At the MACE-MPA-0 (machine-learned potential) level, tetragonal AuAgCs₂Cl₆ (No. 139) shows a mean atomic volume of 32 Å^3/atom. Experiment gives it a volume of 29.98 Å³/atom (diffraction). According to PET-MAD-S 1.6 (machine-learned potential), the (100) surface of In2Se5 (I4/m) (10.9 Å film) has a surface energy of 0.2 J/m2. At the r²SCAN level, MgSc3Zn (Cmcm) shows a density of states N(E) averaged over approximately EF ± 0.2 eV of 0.946 states/eV per atom. At the WC level, the (101̄0) surface of rhombohedral InSbTe₂ (No. 166) (7.7 Å thin film) shows an electron affinity (EA) of 4.0 eV.